DFT results

CaZrPbO5 (No. 2)
functional: PBEsol
direction-averaged hole mass mh (harmonic mean): 2.256 m₀
Voigt–Reuss–Hill shear modulus: 45.73 GPa
E_Hill: 122.8 GPa
largest normal-mode wavenumber at the simulation cell's Brillouin-zone center: 685.9 cm⁻¹
Poisson's ratio νH in the Hill approximation: 0.342
vL (polycrystal): 5.549 km s⁻¹

SrCa2LaRu (No. 123)
functional: PET-OMat-S (machine-learned potential)
remark: without LO-TO splitting
ω_max(Γ): 184 cm⁻¹

KRb3Zn2Se4 (No. 8)
functional: PBEsol
compression modulus: 22 GPa

half-Heusler ZrRhSb
functional: PBEsol
minimum optical phonon frequency ω_min at the Γ point (imaginary modes negative): 186.7 cm⁻¹
average κL at 300 K: 19.84 W/mK
κl,avg (300 K, no isotope scattering): 20.58 W/mK

Al2S2IBr (No. 8)
functional: rVV10
Voigt–Reuss–Hill shear modulus: 8.54 GPa
E_Hill: 22.04 GPa
Poisson's ratio νH in the Hill approximation: 0.290

PdCu4 (No. 87), uniaxially strained by +1.5% along [001]
functional: HSE12s
volume: 13 Å³/atom
experiment: unstrained PdCu4 (P42/m): volume = 12.44 Å³/atom (diffraction)

wurtzite BeO (P63mc), +0.75% biaxial strain in the (11-20) plane
functional: PBEsol
volume: 7 Å³/atom
experiment: unstrained BeO (P63mc): volume = 6.90 Å³/atom (diffraction)

Pb2SbAsO4I2 (No. 38)
functional: rSCAN
remark: doubtful: the cell and its end members may not have kept one structure
enthalpy of mixing ΔH_mix from the Cmcm end members PbSbO2I and PbAsO2I: 5.716 meV per atom

BaCaAs12 (No. 6)
functional: PBEsol
mean density of states in a window of roughly ±0.4 eV centred on EF: 0.362 states/eV per atom
Voigt–Reuss–Hill shear modulus: 6.79 GPa
E_Hill: 19.26 GPa
Poisson's ratio νH in the Hill approximation: 0.419
vL (polycrystal): 2.980 km s⁻¹
polycrystalline transverse sound velocity: 1.115 km s⁻¹

CsSiS3 (No. 2), uniaxially strained by -0.75% along [100]
functional: r2SCAN
static k value: 8

ZrTaMo2 (No. 225)
functional: PBEsol
volume: 17 Å³/atom

GaAlAsN (No. 26)
functional: PET-OMAD-S (machine-learned potential)
Voigt–Reuss–Hill shear modulus: 58.22 GPa
E_Hill: 148.3 GPa
Poisson's ratio νH in the Hill approximation: 0.274
empirical-model Hv: 8.791 GPa
vL (polycrystal): 6.216 km s⁻¹
polycrystalline transverse sound velocity: 3.469 km s⁻¹

Cs2TlInI4 (P2/m)
functional: HSE06
calculated smallest valence-to-conduction band gap at the same k-point: 3.417 eV

Mg2C3 (No. 12), (100)-plane biaxial strain: +3%
functional: HISS
minimum optical phonon frequency ω_min at the Γ point (imaginary modes negative): 207.7 cm⁻¹

Sc5In3N8 (No. 71)
functional: PBEsol
minimum optical phonon frequency ω_min at the Γ point (imaginary modes negative): 114.3 cm⁻¹

Cu3AsS2Se2 (C2)
functional: HSE03
remark: doubtful
calculated band gap Eg: 0.6 eV

CoNi2Al (No. 166), cell parameters taken from CoNi2Cu
functional: PBEsol
remark: without LO-TO splitting
ω_max(Γ): 360 cm⁻¹

Fr2SnCl4 (No. 139), cell parameters taken from Fr2GeCl4
functional: PBEsol
remark: doubtful
static k value: 15

Fe2Pd3Zn (No. 123)
functional: r2SCAN
magnetic moment per atom: 1.2 Bohr magnetons per atom

WB2 (No. 166)
functional: HSE06
minimum optical phonon frequency ω_min at the Γ point (imaginary modes negative): 142.7 cm⁻¹

AuZn2Al6 (No. 189)
functional: OFR2
mean density of states in a window of roughly ±0.2 eV centred on EF: 0.265 states/eV per atom

AgCu2Sn2 (No. 187)
functional: HSE12s
volume: 20 Å³/atom

Cd2Mg2SeTe3 (P3m1), +3% shear strain between [1-100] and [11-20]
functional: HISS+SOC
calculated smallest valence-to-conduction band gap at the same k-point: 2.040 eV

Cu6In2N (Fm-3m)
functional: HISS
remark: without LO-TO splitting
ω_max(Γ): 422 cm⁻¹